crystal	space group	case	lab value	theory	remark	result
AlB2N2P	Cm	-	-	r2SCAN+D3(BJ)	-	CBM effective mass 0.78 m0
GaAlCO	P3m1	+3.6% uniaxial strain along [0001]	-	PBEsol	-	mean transverse strain ε_trans -0.682 %
Mg2Zn3O5	R3m	-1.6% biaxial strain in the (0001) plane	-	PBE	-	energy difference ΔE with respect to the unstrained lattice 5.069 meV/atom; average in-plane normal stress (+ tensile, − compressive) -3.980 GPa
tantalum tungsten molybdenum phosphide (Ta2WMoP4)	P3m1	-	-	SevenNet-l3i5 (machine-learned potential)	-	second-order elastic constant C44 145.1 GPa
zinc-blende InP	F-43m	-	band gap = 1.34 eV (zincblende, 300 K, direct)	GW (G0W0 from PBEsol)	-	calculated lowest direct band-gap energy E_dir 1.173 eV
BaSrAs	I4/mmm	-	-	SevenNet-l3i5 (machine-learned potential)	-	second-order elastic constant C44 8.11 GPa
HfNI	-	sheet, -1% biaxial strain in its plane	-	HSEsol	-	electron affinity 3.8 eV
magnesium zinc oxide (MgZn2O3)	P3m1	in the CdZn2O3 lattice	-	PBEsol	-	elastic Debye temperature θ_D 470.0 K
NaCa2LaTi4O12	P-42m	under biaxial strain of +0.8% in the (100) plane	-	MACE-MPA-0 (machine-learned potential)	-	average volume per atom 12 Å³/atom
Mg2SSe	Cm	-	-	PBEsol	-	CBM effective mass 0.22 m0
In2AlPAs2	Imm2	applied [010]–[001] shear of +4.5%	-	TASK	-	CBM effective mass 0.11 m0
2H-ZnS	-	initial structure: wurtzite	volume = 19.81 Å³/atom (diffraction)	Stillinger-Weber (force field)	-	average volume per atom 20 Å³/atom
tantalum niobium carbide (Ta2NbC3)	P-6m2	ε_[0001] = -1%, uniaxial	-	r2SCAN	doubtful: the k-mesh, or the interpolation on it, may be too coarse	energy difference ΔE with respect to the unstrained lattice 2.074 meV/atom; σ (uniaxial, tension positive) -5.934 GPa
GeSi7C8	P3m1	-	-	r2SCAN+rVV10	-	hole effective mass (harmonic mean over directions) 0.602 m0
NiAs-type NiBi	-	ε_[0001] = +1%, uniaxial	unstrained NiBi (B8_1, P63/mmc): band gap = 0 eV (a metal, no gap)	PBEsol	-	calculated E_g 0.0 eV
VO2	I4/m	at 10 GPa	-	PBEsol	-	net magnetic moment μ 0.3 μB per atom
GeSi3O8	C2/m	under biaxial strain of +0.5% in the (100) plane	-	HSE06@PBE	-	calculated E_g 5.8 eV
tin tungsten oxide (SnWO5)	I4mm	at p = 10 GPa	-	PBEsol	-	average volume per atom 17 Å³/atom
rutile GeO2	P42/mnm	-	volume = 9.22 Å³/atom (diffraction)	r2SCAN	-	average volume per atom 9 Å³/atom
tungsten molybdenum oxide (WMoO4)	P-421m	-	-	rVV10+U	-	calculated E_g 0.0 eV
intermetallic IrMn	P4/mmm	-	-	TPSS	-	net magnetic moment μ 0.0 μB per atom
ScLaSi2O7	C2	-	-	PBE	doubtful	hole effective mass (harmonic mean over directions) 2.027 m0
gallium aluminum phosphide (Ga4AlP5)	I-4	-	-	GFN1-xTB (tight binding)	-	lowest zone-center optical phonon frequency (negative if imaginary) 99.38 cm^-1
Ag2CuAl	P4/mmm	-	-	rSCAN	-	N(E) within ~0.2 eV of E_F 0.269 states/eV per atom; average Fermi velocity 11.63 10⁵ m/s
monoclinic WO3	P21/c	-	volume = 13.24 Å³/atom (diffraction)	PBE	-	average volume per atom 14 Å³/atom
KEuHfNbO6	F-43m	-	-	HSE06	-	calculated E_g 1.6 eV
SiGe	R-3m	under biaxial strain of -0.75% in the (0001) plane	-	LAK	-	calculated lowest direct band-gap energy E_dir 1.234 eV
CuAu-ordered InGaSb2	P-4m2	-	-	PET-MAD-S 1.6 (machine-learned potential)	-	lowest zone-center optical phonon frequency (negative if imaginary) 51.04 cm^-1
PdSi	Pmmn	-	-	PBEsol	-	incompressibility 175 GPa
Ga2InBN4	P3m1	-	-	optB88-vdW	-	CBM effective mass 0.17 m0
intermetallic Cu6InSn	P4/mmm	under biaxial strain of -1% in the (001) plane	-	PBE+D3(BJ)	-	average volume per atom 14 Å³/atom
Sn4S3Se5	Cm	under biaxial strain of +2% in the (100) plane, other dimensions fixed	-	PBE+D3(BJ)	-	energy difference ΔE with respect to the unstrained lattice 8.095 meV/atom; average in-plane normal stress (+ tensile, − compressive) 2.531 GPa